1. KGaGeS4 in I-4: MACE-MPA-0 (machine-learned potential) atomic volume 26.8 Å³/atom
2. tetragonal Ru-Ni-Al compound Ru2NiAl3 in No. 123: HSE06 atomic volume 12.8 Å³/atom
3. trigonal WVS3Se in No. 156, (0001)-plane biaxial strain: +1.5%: r2SCAN+D3(BJ) atomic volume 18.7 Å³/atom
4. tetragonal TiSiO4 in No. 82, (001)-plane biaxial strain: +1.5%: r2SCAN atomic volume 20.8 Å³/atom
5. Y4AsBi2Sb in Cmmm: PBEsol atomic volume 28.2 Å³/atom
6. Cd3Hg2S4Te in Imm2, +3% biaxial strain in the (100) plane: r2SCAN atomic volume 28.3 Å³/atom
7. monoclinic Ge5SSeTe3 in No. 8, (001)-plane biaxial strain: -2%: r2SCAN atomic volume 25.4 Å³/atom
8. monoclinic Mg-Pt-Co-Ni compound Mg3Pt6Co2Ni in No. 12: MACE-MPA-0 (machine-learned potential) atomic volume 14.5 Å³/atom
9. orthorhombic SrHN in No. 63: PET-MAD-S 1.6 (machine-learned potential) atomic volume 15.0 Å³/atom
10. rhombohedral lithium indium selenide (LiInSe2) in No. 166: LAK atomic volume 22.6 Å³/atom
11. cubic Ca2Ge, (001)-plane biaxial strain: -0.75%: r2SCAN atomic volume 30.5 Å³/atom [lab value: unstrained Ca2Ge (P63mc): volume = 31.39 Å³/atom (diffraction)]
12. K2FeGeTe4 in I-42m, -1% uniaxial strain along [001]: SevenNet-l3i5+D3(BJ) (machine-learned potential) atomic volume 30.5 Å³/atom